Calculated properties

At the DFT (PBEsol) level, TeMoO6 in Pmm2 (remark: doubtful) shows an electronic density of states near the Fermi level (within about 0.2 eV) of 0.126 states/eV per atom. At the DFT (PBEsol) level, trigonal CdZnSSe in P3m1, trigonal ((0001) in-plane biaxial strain of -0.75%) shows a cell volume per atom of 23 A^3/atom. According to DFT (PBEsol), trigonal ordered Sn<sub>0.25</sub>Si<sub>0.75</sub> in P3m1, trigonal (with the lattice vectors of GeSi<sub>3</sub>) has an average nearest-neighbor distance ⟨d<sub>NN</sub>⟩ of 2.324 angstrom and an average nearest-neighbor distance at the 4-coordinate Sn site of 2.451 angstrom. At the DFT (PBE) level, tetragonal Cu<sub>2</sub>GaInSe<sub>4</sub> in I-4, tetragonal ((001) in-plane biaxial strain of +1.2%) (remark: doubtful: it includes the strain energy of another functional's geometry) shows an E<sub>strain</sub> of -3.996 meV atom⁻¹. According to PBE+U, monoclinic Sr<sub>8</sub>VGe<sub>2</sub>O<sub>14</sub> in C2, monoclinic has a magnetization M of 0.0 μB per atom. According to DFT-LDA, hexagonal ReSeO<sub>6</sub> in P6/mmm, hexagonal (at a pressure of 4.5 GPa) (remark: doubtful) has an electronic density of states near the Fermi level (within about 0.4 eV) of 0.207 states/eV per atom. According to DFT (PBEsol), rhombohedral BaSrTi<sub>2</sub>O<sub>6</sub> in R3m, rhombohedral ((0001) in-plane biaxial strain of -0.75%) has a cell volume per atom of 12 A^3/atom. At the DFT (PBE) level, WCrGe2Si2 in Amm2 (+2% biaxial strain in the (001) plane) (remark: doubtful) shows an electronic density of states near the Fermi level (within about 0.2 eV) of 0.175 states/eV per atom. At the DFT (PBE) level, cubic Pd in Fm-3m, cubic shows an electronic density of states near the Fermi level (within about 0.2 eV) of 2.231 states/eV per atom, a ⟨v<sub>F</sub>⟩ of 2.782 10⁵ m/s, a G<sub>VRH</sub> of 43.69 GPa, a Hill Young's modulus E<sub>H</sub> of 120.7 GPa, a c<sub>11</sub> of 201.7 GPa and a c<sub>12</sub> of 152.2 GPa. Experimentally, it has a shear modulus of 48 GPa (polycrystal, 298 K), a Young's modulus of 121 GPa, a C11 of 234.1 GPa (fcc, 0 K) and a C12 of 176.04 GPa (fcc, single crystal, 300 K, adiabatic). According to DFT (PBE), hexagonal Ir<sub>2</sub>Cu<sub>3</sub>Al<sub>3</sub> in P-6m2, hexagonal has a formation energy of -0.3 eV per atom. At the DFT (PBEsol) level, orthorhombic ordered Sr<sub>0.25</sub>Ca<sub>0.75</sub>Si<sub>2</sub> in C222, orthorhombic (under uniaxial strain of -1.2% in the [010] direction) shows a cell volume per atom of 21 A^3/atom. According to DFT-LDA, a freestanding sheet of Sc<sub>3</sub>SbSe<sub>6</sub> has an average nearest-neighbor distance ⟨d<sub>NN</sub>⟩ of 2.618 angstrom, a thickness d from the bottommost to the topmost atom of 6.371 angstrom, an a-axis length of 3.808 angstrom, a length of lattice vector b of 6.657 angstrom and an average nearest-neighbor distance at the 6-coordinate Sc site of 2.682 angstrom. At the DFT (PBEsol) level, hexagonal YLaCl<sub>6</sub> in P-6, hexagonal ((0001) in-plane biaxial strain of +3%) (remark: doubtful) shows a m<sub>h</sub>* (harmonic average over directions) of 1.129 m0. At the PET-MAD-S 1.6 (machine-learned potential) level, face-centered cubic Li ((111) in-plane biaxial strain of +2%) shows an E<sub>strain</sub> of 1.711 meV atom⁻¹ and an average of the two in-plane principal stresses (tension taken as positive) of 0.643 GPa. According to DFT (PBE), anti-NiAs-type NbN has a c<sub>13</sub> of 148.8 GPa, a c<sub>33</sub> of 743.6 GPa, a c<sub>44</sub> of 243.2 GPa, a Poisson's ratio (Voigt–Reuss–Hill average) of 0.252, a longitudinal wave velocity of the polycrystalline aggregate of 8.240 km s⁻¹ and a polycrystalline shear wave velocity of 4.747 km s⁻¹. In the lab, NbN (hexagonal epsilon-NbN, P63/mmc) shows a Poisson's ratio of 0.272 (ceramic, 300 K, ultrasonic interferometry), a longitudinal speed of sound of 8.77 km/s (ceramic, 300 K, ultrasonic interferometry) and a transverse speed of sound of 4.91 km/s (ceramic, 300 K, ultrasonic interferometry). According to PBE+D3(BJ)-ATM, monoclinic ZrPtS<sub>4</sub> in P2/m, monoclinic ((100) in-plane biaxial strain of -0.8%) has an E<sub>strain</sub> of 1.139 meV atom⁻¹ and an average of the two in-plane principal stresses (tension taken as positive) of -1.152 GPa. At the DFT (PBEsol) level, hexagonal Hg<sub>3</sub>AsSe<sub>4</sub>I in P6<sub>3</sub>mc, hexagonal (at a pressure of 3 GPa) (remark: doubtful: the k-points may have missed a band edge, or a crossing of bands) shows an electron effective mass m* of 0.15 m0. At the MACE-MPA-0 (machine-learned potential) level, tetragonal La<sub>2</sub>Cu<sub>2</sub>In in P4/mbm, tetragonal shows a formation energy of -0.3 eV per atom. At the HSE06@PBE level, tetragonal TlNa<sub>2</sub>AgO<sub>2</sub> in I4mm, tetragonal shows a theoretical bandgap energy of 1.0 eV. At the DFT-LDA level, monoclinic Ge<sub>11</sub>Si<sub>3</sub> in Cm, monoclinic (remark: doubtful: it includes the strain energy of another functional's geometry) shows a formation energy of 0.0 eV per atom. At the r2SCAN meta-GGA level, orthorhombic CaF<sub>2</sub> in Pmc2<sub>1</sub>, orthorhombic shows a theoretical bandgap energy of 7.1 eV. In the lab, CaF2 (Fm-3m) shows a band gap of 12.0 eV. At the DFT (PBE) level, cubic Rb<sub>2</sub>ZrCl<sub>6</sub> in Fm-3m, cubic (with the lattice vectors of Cs<sub>2</sub>ZrCl<sub>6</sub>) shows an average nearest-neighbor distance ⟨d<sub>NN</sub>⟩ of 2.783 angstrom and an average nearest-neighbor distance at the 12-coordinate Rb site of 3.814 angstrom. At the LAK level, orthorhombic Pb<sub>3</sub>Ge<sub>5</sub> in Pmm2, orthorhombic (with the lattice vectors of Sn<sub>3</sub>Ge<sub>5</sub>) shows an electronic density of states near the Fermi level (within about 0.2 eV) of 0.096 states/eV per atom. At the optB88-vdW level, hexagonal Mo<sub>3</sub>CrN<sub>4</sub> in P-6m2, hexagonal ((0001) in-plane biaxial strain of +0.8%) shows an electronic density of states near the Fermi level (within about 0.2 eV) of 0.528 states/eV per atom.